Experiment gives NiSO4 (Cmcm) a formation enthalpy of -873.2 kJ/mol (orthorhombic, 298 K). Calculations on nickel sulphate (Cmcm) with HSEsol yield a formation energy per atom of -1.57 eV atom⁻¹. Measurements on AlBr3 (P21/c) find a formation enthalpy of -511 kJ/mol (298 K). With DFT-r2SCAN, we obtain for aluminium bromide (P2₁/c) a formation energy per atom of -1.25 eV atom⁻¹. In experiments on BiSBr (Pnma), the formation enthalpy is -168.2 kJ/mol (powder, 298 K, decomposition pressure measurements). Calculations on demicheleite-(Br) (bismuth thiobromide) with PBE+D3 yield a formation energy per atom of -0.60 eV atom⁻¹. Measurements on InN (P63mc) find a formation enthalpy of -4.2 kcal/mol (298 K). Calculations on indium mononitride with rev-vdW-DF2 yield a formation energy per atom of 0.00 eV atom⁻¹. When Sc2Co (I4/mcm) is measured, the formation enthalpy is -80.09 kJ/mol (powder, direct synthesis calorimetry). With RPBE, we obtain for Sc2Co (I4/mcm) a formation energy per atom of -0.23 eV atom⁻¹. With DFT-HSE06, we obtain for hexagonal Pd₂Ge a formation energy per atom of -0.69 eV atom⁻¹. With DFT-PBE, we obtain for Zn₃In₂S₆ (P3m1) a formation energy per atom of -0.64 eV atom⁻¹. In the lab, Li3N (P6/mmm) shows a formation enthalpy of -164.6 kJ/mol (298 K). With SCAN, we obtain for Li3N (P6/mmm) a formation energy per atom of -0.47 eV atom⁻¹. With vdW-DF3-opt2, we obtain for Re2P (Pnma) a formation energy per atom of -0.30 eV atom⁻¹. Calculations on Ba4Cu3Ge20 (Pm-3n) with BLYP yield a formation energy per atom of -0.26 eV atom⁻¹. In experiments on NiCl2 (R-3m), the formation enthalpy is -305.3 kJ/mol (298 K). Calculations on CdCl2-type NiCl2 (R-3m) with DFT-PBE yield a formation energy per atom of -0.68 eV atom⁻¹. Calculations on chalcopyrite silver aluminum disulfide with RPBE yield a formation energy per atom of -0.73 eV atom⁻¹. With r2SCAN+D4, we obtain for trippkeite (copper(II) metaarsenite) a formation energy per atom of -1.15 eV atom⁻¹. With DFT (LDA), we obtain for CsGdCdSe₃ (Cmcm) a formation energy per atom of -1.38 eV atom⁻¹. Measurements on BaTiO3 (P4mm) find a formation enthalpy of -1659.8 kJ/mol (298 K). With DFT-r2SCAN, we obtain for cubic barium titanium oxide (Pm3̄m) a formation energy per atom of -3.36 eV atom⁻¹. Measurements on SmFeO3 (Pnma) find a formation enthalpy of -1367 kJ/mol (compiled experimental thermochemistry). Calculations on orthoferrite SmFeO3 (Pnma) with r2SCAN+rVV10 yield a formation energy per atom of -2.85 eV atom⁻¹. Calculations on empressite (AgTe) with SCAN (remark: it relaxed far from the starting structure) yield a formation energy per atom of -0.05 eV atom⁻¹. As measured, CsIO3 (phase not stated) has a formation enthalpy of -526.3 kJ/mol, or -1.091 eV/atom (298 K). Calculations on CsIO3 (R3m) with DFT-PBE yield a formation energy per atom of -0.95 eV atom⁻¹. Calculations on cubic perovskite europium titanium oxide with optB88-vdW yield a formation energy per atom of -3.46 eV atom⁻¹. With revPBE+D3, we obtain for RbBi₂ (Fd3̄m) a formation energy per atom of -0.29 eV atom⁻¹. Measurements on LiBr (Fm-3m) find a formation enthalpy of -350 kJ/mol (cubic). Calculations on NaCl-type lithium bromide with PET-OMATPES (a learned potential that was trained on r2SCAN), at its own relaxed structure and not DFT's yield a formation energy per atom of -1.76 eV atom⁻¹. With HSE06, corrected for spin-orbit coupling, we obtain for Cs₂Cd₃Te₄ (Ibam) a formation energy per atom of -0.85 eV atom⁻¹. With B3LYP, we obtain for lanthanum oxysulphate (C2/c) a formation energy per atom of -2.91 eV atom⁻¹. In experiments on BaF2 (Fm-3m), the formation enthalpy is -1207.1 kJ/mol (298 K). With optB88-vdW, we obtain for cubic barium difluoride a formation energy per atom of -4.13 eV atom⁻¹. Calculations on chromium carbonyl (Pnma) with rev-vdW-DF2 yield a formation energy per atom of -0.78 eV atom⁻¹. Experiment gives RbF (Fm-3m) a formation enthalpy of -557.7 kJ/mol, or -2.89 eV/atom (B1, 298.15 K). With MS2, we obtain for rock-salt rubidium fluoride (Fm3̄m) a formation energy per atom of -2.63 eV atom⁻¹. With r2SCAN+rVV10, we obtain for cyanospinel potassium cadmium cyanide a formation energy per atom of -0.11 eV atom⁻¹. Calculations on AlB2-type yttrium diboride (P6/mmm) with BEEF-vdW yield a formation energy per atom of -0.59 eV atom⁻¹. Calculations on half-Heusler MnIrSn with r2SCAN, corrected for spin-orbit coupling yield a formation energy per atom of -0.31 eV atom⁻¹. Calculations on Ce₈Sb₂S₁₅ (I4₁cd) with DFT (LDA) yield a formation energy per atom of -1.67 eV atom⁻¹. Experiment gives NbF5 (C2/m) a formation enthalpy of -1813 kJ/mol, or -3.132 eV/atom (monoclinic, 298 K). Calculations on niobium(V) fluoride (C2/m) with r2SCANh yield a formation energy per atom of -3.37 eV atom⁻¹. In the lab, HfCo2 (Fd-3m) shows a formation enthalpy of -118.2 kJ/mol (298 K, direct synthesis calorimetry). Calculations on C15 HfCo₂ (Fd3̄m) with B3LYP yield a formation energy per atom of -0.17 eV atom⁻¹.